Simulation summary

At the HSE level, MnVO$_{4}$ (No. 74) shows a theoretical band gap of 3.3 eV. According to r²SCAN, Sr$_{2}$Ag (No. 12) has a theoretical band gap of 0.0 eV. According to r²SCAN, ZrGe$_{2}$O$_{6}$ (No. 162) has a net magnetic moment of 0.0 μB/atom. At the r²SCAN+U level, Cu$_{2}$Zn$_{3}$(AsO$_{4}$)$_{4}$ (No. 1) shows a density of 4.71 g/cm³ and an energy above competing phases of 114 meV/atom. According to HSE, Mg$_{2}$SeS (No. 33) has a static dielectric constant of 7. At the HSE level, Mg$_{2}$TeSe (No. 160) shows a theoretical least direct gap of 2.63 eV and a theoretical band gap with spin-orbit coupling of 2.34 eV. When FeF3 (Fd-3m) is measured, the volume is 17.20 Å³/atom (diffraction). At the r²SCAN+U level, pyrochlore FeF$_{3}$ shows a volume of 17 Å³/atom. At the r²SCAN+rVV10 level, Ca$_{3}$NiSn$_{3}$ (No. 12) shows a net magnetic moment of 0.0 μB/atom. According to r²SCAN+U, GeVF$_{5}$ (No. 15) has a volume of 14 Å³/atom. According to r²SCAN, Sr$_{3}$Ag$_{6}$Cd$_{5}$ (1 2 3) (No. 71) has a surface energy of 0.7 J/m2. At the r²SCAN level, Cu$_{2}$CdSiSe$_{4}$ (No. 31) shows a density of 5.40 g/cm³, an energy above competing phases of -2 meV/atom and a cohesive energy of 3.43 eV/atom. At the GGA-PBEsol level, La4GeTe3 (Cmmm) shows a shear modulus of 31 GPa and a Young's modulus of 79 GPa. According to r²SCAN, from the optical spectrum, SrRh6As4 (P-6m2) has a plasma energy of the free electrons of 3.02 eV. At the derived from AMSET without the carriers' screening of phonons (r²SCAN's bands fitted to HSE06's, with spin-orbit coupling), and from the phonons' Boltzmann equation (r²SCAN) level, CuGaSiSe$_{4}$ (No. 82) shows a peak figure of merit with electrons at 600 K for the lattice scaled from 300 K of 0.13. At the r²SCAN level, O4 Pd3 Pr1 (Pm3̄n, #223) shows a volume of 13 Å³/atom. According to Boltzmann equation in r²SCAN, GeSe2 (Fdd2) has a share of the lattice thermal conductivity that is tunnelling between modes at 300 K by the Boltzmann equation in r2SCAN of 33.00 %, a ratio of the best direction's lattice thermal conductivity to the worst's at 300 K by the Boltzmann equation in r2SCAN of 2.27, a lattice thermal conductivity in its worst direction at 300 K by the Boltzmann equation in r2SCAN of 0.25 W/(m K), a mean width of the phonons, as a share of their frequency, in r2SCAN at 300 K of 4.6 % and a mean lattice thermal conductivity in r2SCAN at 300 K of 0.42 W/(m K). Measurements on Ga2O3 (C2/m) find a cohesive energy of 4.94 eV per atom (heats of formation). Measurements on Ga2O3 (α, R-3c) find a density of 6480 kg/m³. At the r²SCAN level, Rh2O3(II)-type Ga$_{2}$O$_{3}$ shows a density of 6.63 g/cm³, an energy above competing phases of 77 meV/atom and a cohesive energy of 4.85 eV/atom. At the AMSET without the carriers' screening of phonons (r²SCAN's bands fitted to HSE06's, with spin-orbit coupling) level, AgZnGaSe3 (C2221) (temperature: 600, bands: hse06, carriers: electrons, doping: 19) shows a mobility of electrons at 600 K by AMSET of 201 cm²/(V s), a mobility of electrons at 600 K by AMSET along the second-best axis of 203 cm²/(V s), a share of polar phonons in the pure crystal's scattering of electrons at 600 K of 96 %, a rate at which polar phonons scatter electrons in the pure crystal at 600 K of 59.5 per ps, a mobility with 10¹⁹ electrons per cm³ at 600 K by AMSET of 143 cm²/(V s) and a conductivity with 10¹⁹ electrons per cm³ at 600 K by AMSET of 229 S/cm. According to r²SCAN with spin-orbit coupling, HgZn$_{2}$Te$_{3}$ (No. 9) has a split-off energy of the valence edge in r2SCAN of 0.828 eV, a spin splitting at the valence edge in r2SCAN of 0.000 meV, a linear coefficient of the valence edge's spin splitting in r2SCAN of 0.03 eV Å, a share of Rashba's pattern in the valence edge's spins in r2SCAN of 0.00 % and a spin splitting at the conduction edge in r2SCAN of 0.000 meV. According to r²SCAN, L10 NiPt (2 0 1) has a surface energy of 2.0 J/m2. At the r²SCAN+rVV10 level, Lu$_{2}$NiSn$_{2}$ (No. 12) shows a volume of 22 Å³/atom. According to r²SCAN, Cu2ZnGeSe2S2 (C2) has a lattice thermal conductivity in its best direction at 300 K by the Boltzmann equation in r2SCAN of 6.57 W/(m K). According to r²SCAN with the coupling to phonons, Al$_{5}$Si (No. 65) has a Sommerfeld coefficient γ in r2SCAN, with any correction for spin-orbit coupling of 8.75 mJ/(mol K²). At the r²SCAN level, Sc$_{6}$TeO$_{12}$ (No. 148) (remark: without LO-TO splitting) shows a highest zone-center phonon frequency of 755 cm-1. At the r²SCAN level, the (010) surface of Sr3Ga2P4 (C2/c) shows a surface energy of 0.6 J/m2. According to r²SCANh, LiNi$_{2}$O$_{4}$ (No. 74) (remark: the magnetic order is undecided) has a net magnetic moment of 0.1 μB/atom. At the HSE06+D3 level, MoTeSe (No. 164) shows a volume of 21 Å³/atom. According to r²SCAN, Zn$_{2}$SnGeN$_{4}$ (0 1 0) (No. 7) has a surface energy of 1.7 J/m2. At the DD-RSH-CAM with spin-orbit coupling level, ScSbSe3 (R3m) shows a theoretical band gap of 1.0 eV. According to r²SCAN, at 300 K with vibrations, La2Al2Ge3 (C2/m) has a volume at 300 K with vibrations by r2SCAN of 24.16 Å³ per atom. At the r²SCAN level, Y4NiS3 (R-3m) (remark: the magnetic order is undecided) shows a net magnetic moment of 0.1 μB/atom. At the r²SCAN level, orthorhombic perovskite SmScO$_{3}$ (remark: with a line 98% as strong at 216 cm⁻¹) shows a strongest Raman line between 120 and 400 cm⁻¹ of 319 cm⁻¹.